Calculated properties

- URh2Si2 [I4/mmm, no. 139]: HSE volume per atom 16.2 Å³ per atom [experimental value: volume = 15.94 Å³/atom (diffraction)]
- LiCd2AlSe4 [I-4]: HSE volume per atom 25.8 Å³ per atom
- LaGaN2 [P3121, no. 152], -2.4% [0001] uniaxial strain: MACE-MPA-0 (machine-learned potential) volume per atom 15.3 Å³ per atom
- KAuC2N2 [R-3m, no. 166]: GGA-PBEsol (remark: doubtful: two programs disagree under PBEsol) volume per atom 22.4 Å³ per atom [experimental value: KAuC2N2 (R-3): volume = 22.41 Å³/atom (diffraction)]
- Ta5Au3 [P4/mmm]: DFT-LDA volume per atom 16.8 Å³ per atom
- PtCo7 [P-6m2, no. 187]: SevenNet-0 (machine-learned potential) volume per atom 11.6 Å³ per atom
- BaSnO3 [R-3], at 5 GPa: GGA-PBEsol volume per atom 15.3 Å³ per atom [experimental value: BaSnO3 (Pm-3m) at ambient pressure: volume = 13.87 Å³/atom (diffraction)]
- LaO2 [Fm-3m, no. 225]: AM05 volume per atom 15.3 Å³ per atom
- TaCo2B4 [Immm]: AM05 volume per atom 8.3 Å³ per atom
- BaLuP2O8 [P-3m1, no. 164], pressurized to 8 GPa: GGA-PBEsol volume per atom 14.1 Å³ per atom
- Cu2InAlS2Se2 [P1, no. 1], pressurized to 4.5 GPa: r²SCAN volume per atom 20.2 Å³ per atom
- InGa6As7 [R3m, no. 160]: GGA-PBEsol volume per atom 23.5 Å³ per atom